Q: What does r2SCAN+rVV10 give for Mg2Al2Se5 (P-3m1)?
A: The lattice thermal conductivity κa at 300 K from r2SCAN BTE calculations is 8.38 W/(m·K), the lattice contribution to the thermal conductivity along b at 300 K (Boltzmann transport, r2SCAN meta-GGA) is 8.38 W/(m·K), the c-axis κ_lat at 300 K from first-principles Boltzmann transport (r²SCAN) is 1.07 W/(m·K), the r2SCAN BTE mean free path Λ50 at 50% thermal conductivity accumulation at 300 K is 28.7 nm, the mean κ_lat at 300 K with no phonon–isotope scattering (r2SCAN phonon BTE) is 6.17 W/(m·K) and the four-phonon scattering fraction for heat-carrying modes at 300 K from the Boltzmann transport equation with r2SCAN is 7.5 %.

Q: What does DFT-r2SCAN give for LuInO3 (P63cm)?
A: The lattice thermal conductivity κa at 300 K from r2SCAN BTE calculations is 8.82 W/(m·K), the lattice contribution to the thermal conductivity along b at 300 K (Boltzmann transport, r2SCAN meta-GGA) is 8.82 W/(m·K), the c-axis κ_lat at 300 K from first-principles Boltzmann transport (r²SCAN) is 10.66 W/(m·K), the r2SCAN BTE mean free path Λ50 at 50% thermal conductivity accumulation at 300 K is 115.7 nm, the mean κ_lat at 300 K with no phonon–isotope scattering (r2SCAN phonon BTE) is 9.50 W/(m·K) and the four-phonon scattering fraction for heat-carrying modes at 300 K from the Boltzmann transport equation with r2SCAN is 3.9 %.

Q: What does DFT-r2SCAN give for Au4SiO4 (P42/n)?
A: The lattice thermal conductivity κa at 300 K from r2SCAN BTE calculations is 3.33 W/(m·K), the lattice contribution to the thermal conductivity along b at 300 K (Boltzmann transport, r2SCAN meta-GGA) is 3.33 W/(m·K), the c-axis κ_lat at 300 K from first-principles Boltzmann transport (r²SCAN) is 2.68 W/(m·K), the r2SCAN BTE mean free path Λ50 at 50% thermal conductivity accumulation at 300 K is 40.3 nm, the mean κ_lat at 300 K with no phonon–isotope scattering (r2SCAN phonon BTE) is 3.11 W/(m·K) and the four-phonon scattering fraction for heat-carrying modes at 300 K from the Boltzmann transport equation with r2SCAN is 11.8 %.

Task: estimate the r2SCAN+rVV10 result for CsErCdTe3 (Cmcm).
Answer: lattice thermal conductivity κa at 300 K from r2SCAN BTE calculations 1.63 W/(m·K), lattice contribution to the thermal conductivity along b at 300 K (Boltzmann transport, r2SCAN meta-GGA) 0.47 W/(m·K), c-axis κ_lat at 300 K from first-principles Boltzmann transport (r²SCAN) 1.18 W/(m·K), r2SCAN BTE mean free path Λ50 at 50% thermal conductivity accumulation at 300 K 15.9 nm, mean κ_lat at 300 K with no phonon–isotope scattering (r2SCAN phonon BTE) 1.10 W/(m·K) and four-phonon scattering fraction for heat-carrying modes at 300 K from the Boltzmann transport equation with r2SCAN 12.8 %

When AlTaO4 (C2/m) is measured, the thermal conductivity is 3.9 W/(m K) (polycrystal, 94.5% dense, 298 K, laser flash with DSC heat capacity).
Task: estimate the DFT-r2SCAN result for AlTaO4 (Pbcn).
Answer: lattice thermal conductivity κa at 300 K from r2SCAN BTE calculations 14.12 W/(m·K), lattice contribution to the thermal conductivity along b at 300 K (Boltzmann transport, r2SCAN meta-GGA) 6.91 W/(m·K), c-axis κ_lat at 300 K from first-principles Boltzmann transport (r²SCAN) 12.59 W/(m·K), r2SCAN BTE mean free path Λ50 at 50% thermal conductivity accumulation at 300 K 47.6 nm, mean κ_lat at 300 K with no phonon–isotope scattering (r2SCAN phonon BTE) 11.26 W/(m·K) and four-phonon scattering fraction for heat-carrying modes at 300 K from the Boltzmann transport equation with r2SCAN 4.4 %

Q: What does DFT-r2SCAN give for Li2O (Fm-3m)?
A: The lattice thermal conductivity κa at 300 K from r2SCAN BTE calculations is 22.40 W/(m·K), the lattice contribution to the thermal conductivity along b at 300 K (Boltzmann transport, r2SCAN meta-GGA) is 22.40 W/(m·K), the c-axis κ_lat at 300 K from first-principles Boltzmann transport (r²SCAN) is 22.40 W/(m·K), the r2SCAN BTE mean free path Λ50 at 50% thermal conductivity accumulation at 300 K is 11.4 nm, the mean κ_lat at 300 K with no phonon–isotope scattering (r2SCAN phonon BTE) is 23.21 W/(m·K) and the four-phonon scattering fraction for heat-carrying modes at 300 K from the Boltzmann transport equation with r2SCAN is 10.6 %.

Q: What does DFT-r2SCAN give for Y3RuO6 (R-3) (remark: without scattering by spins)?
A: The lattice thermal conductivity κa at 300 K from r2SCAN BTE calculations is 8.34 W/(m·K), the lattice contribution to the thermal conductivity along b at 300 K (Boltzmann transport, r2SCAN meta-GGA) is 8.34 W/(m·K), the c-axis κ_lat at 300 K from first-principles Boltzmann transport (r²SCAN) is 6.23 W/(m·K), the mean κ_lat at 300 K with no phonon–isotope scattering (r2SCAN phonon BTE) is 7.66 W/(m·K) and the lattice thermal conductivity along the most conductive direction at 300 K (BTE, r2SCAN) is 8.34 W/(m·K).

Q: What does r2SCAN+D4 give for SiSe (silicon monoselenide) (Cmc21)?
A: The lattice thermal conductivity κa at 300 K from r2SCAN BTE calculations is 15.20 W/(m·K), the lattice contribution to the thermal conductivity along b at 300 K (Boltzmann transport, r2SCAN meta-GGA) is 1.16 W/(m·K), the c-axis κ_lat at 300 K from first-principles Boltzmann transport (r²SCAN) is 13.91 W/(m·K), the four-phonon scattering fraction for heat-carrying modes at 300 K from the Boltzmann transport equation with r2SCAN is 16.6 %, the r2SCAN BTE mean free path Λ50 at 50% thermal conductivity accumulation at 300 K is 22.6 nm and the mean κ_lat at 300 K with no phonon–isotope scattering (r2SCAN phonon BTE) is 10.45 W/(m·K).

Q: What does DFT-r2SCAN give for Zn3TeS2 (Cc)?
A: The lattice thermal conductivity κa at 300 K from r2SCAN BTE calculations is 14.67 W/(m·K), the lattice contribution to the thermal conductivity along b at 300 K (Boltzmann transport, r2SCAN meta-GGA) is 12.56 W/(m·K), the c-axis κ_lat at 300 K from first-principles Boltzmann transport (r²SCAN) is 13.84 W/(m·K), the r2SCAN BTE mean free path Λ50 at 50% thermal conductivity accumulation at 300 K is 219.0 nm, the mean κ_lat at 300 K with no phonon–isotope scattering (r2SCAN phonon BTE) is 14.42 W/(m·K) and the four-phonon scattering fraction for heat-carrying modes at 300 K from the Boltzmann transport equation with r2SCAN is 16.9 %.

Q: What does r2SCAN+rVV10 give for CuMg2InS4 (I-42m)?
A: The lattice thermal conductivity κa at 300 K from r2SCAN BTE calculations is 9.33 W/(m·K), the lattice contribution to the thermal conductivity along b at 300 K (Boltzmann transport, r2SCAN meta-GGA) is 9.33 W/(m·K), the c-axis κ_lat at 300 K from first-principles Boltzmann transport (r²SCAN) is 7.05 W/(m·K), the r2SCAN BTE mean free path Λ50 at 50% thermal conductivity accumulation at 300 K is 112.1 nm, the mean κ_lat at 300 K with no phonon–isotope scattering (r2SCAN phonon BTE) is 8.64 W/(m·K) and the four-phonon scattering fraction for heat-carrying modes at 300 K from the Boltzmann transport equation with r2SCAN is 16.6 %.

Task: estimate the DFT-r2SCAN result for K4IrO4 (C2/m) (remark: without scattering by spins).
Answer: lattice thermal conductivity κa at 300 K from r2SCAN BTE calculations 1.29 W/(m·K), lattice contribution to the thermal conductivity along b at 300 K (Boltzmann transport, r2SCAN meta-GGA) 1.85 W/(m·K), c-axis κ_lat at 300 K from first-principles Boltzmann transport (r²SCAN) 1.49 W/(m·K), mean κ_lat at 300 K with no phonon–isotope scattering (r2SCAN phonon BTE) 1.60 W/(m·K) and lattice thermal conductivity along the most conductive direction at 300 K (BTE, r2SCAN) 1.85 W/(m·K)

Task: estimate the DFT-r2SCAN result for InAlO3 (P63/mmc).
Answer: lattice thermal conductivity κa at 300 K from r2SCAN BTE calculations 30.14 W/(m·K), lattice contribution to the thermal conductivity along b at 300 K (Boltzmann transport, r2SCAN meta-GGA) 30.14 W/(m·K), c-axis κ_lat at 300 K from first-principles Boltzmann transport (r²SCAN) 26.21 W/(m·K), r2SCAN BTE mean free path Λ50 at 50% thermal conductivity accumulation at 300 K 103.1 nm, mean κ_lat at 300 K with no phonon–isotope scattering (r2SCAN phonon BTE) 28.88 W/(m·K) and four-phonon scattering fraction for heat-carrying modes at 300 K from the Boltzmann transport equation with r2SCAN 2.8 %

Q: What does DFT-r2SCAN give for Ca3Ga2Ge4O14 (calcium gallogermanate) (C2)?
A: The lattice thermal conductivity κa at 300 K from r2SCAN BTE calculations is 1.35 W/(m·K), the lattice contribution to the thermal conductivity along b at 300 K (Boltzmann transport, r2SCAN meta-GGA) is 1.20 W/(m·K), the c-axis κ_lat at 300 K from first-principles Boltzmann transport (r²SCAN) is 1.60 W/(m·K), the r2SCAN BTE mean free path Λ50 at 50% thermal conductivity accumulation at 300 K is 1.9 nm, the mean κ_lat at 300 K with no phonon–isotope scattering (r2SCAN phonon BTE) is 1.38 W/(m·K) and the four-phonon scattering fraction for heat-carrying modes at 300 K from the Boltzmann transport equation with r2SCAN is 29.5 %.

Q: What does DFT-r2SCAN give for La2CrO6 (C2/c)?
A: The lattice thermal conductivity κa at 300 K from r2SCAN BTE calculations is 1.50 W/(m·K), the lattice contribution to the thermal conductivity along b at 300 K (Boltzmann transport, r2SCAN meta-GGA) is 2.33 W/(m·K), the c-axis κ_lat at 300 K from first-principles Boltzmann transport (r²SCAN) is 2.64 W/(m·K), the r2SCAN BTE mean free path Λ50 at 50% thermal conductivity accumulation at 300 K is 11.9 nm, the mean κ_lat at 300 K with no phonon–isotope scattering (r2SCAN phonon BTE) is 2.12 W/(m·K) and the four-phonon scattering fraction for heat-carrying modes at 300 K from the Boltzmann transport equation with r2SCAN is 20.3 %.

Task: estimate the DFT-r2SCAN result for Cu2CdSiSeS3 (Cm).
Answer: lattice thermal conductivity κa at 300 K from r2SCAN BTE calculations 4.42 W/(m·K), lattice contribution to the thermal conductivity along b at 300 K (Boltzmann transport, r2SCAN meta-GGA) 4.28 W/(m·K), c-axis κ_lat at 300 K from first-principles Boltzmann transport (r²SCAN) 3.60 W/(m·K), r2SCAN BTE mean free path Λ50 at 50% thermal conductivity accumulation at 300 K 124.6 nm, mean κ_lat at 300 K with no phonon–isotope scattering (r2SCAN phonon BTE) 3.92 W/(m·K) and four-phonon scattering fraction for heat-carrying modes at 300 K from the Boltzmann transport equation with r2SCAN 15.9 %

In the lab, MgSnO3 (phase not stated) shows a thermal conductivity of 0.0761 W/(cm K) (317.3 K, bulk density 5.18 g/cm3, water absorption 0.26%) and a thermal conductivity of 8.08 W/(m K) (321.7 K, bulk density 5.18 g/cm3, water absorption 0.26%).
Task: estimate the DFT-r2SCAN result for ilmenite-type MgSnO3 (R-3).
Answer: lattice thermal conductivity κa at 300 K from r2SCAN BTE calculations 14.08 W/(m·K), lattice contribution to the thermal conductivity along b at 300 K (Boltzmann transport, r2SCAN meta-GGA) 14.08 W/(m·K), c-axis κ_lat at 300 K from first-principles Boltzmann transport (r²SCAN) 13.12 W/(m·K), r2SCAN BTE mean free path Λ50 at 50% thermal conductivity accumulation at 300 K 94.1 nm, mean κ_lat at 300 K with no phonon–isotope scattering (r2SCAN phonon BTE) 14.09 W/(m·K) and four-phonon scattering fraction for heat-carrying modes at 300 K from the Boltzmann transport equation with r2SCAN 3.4 %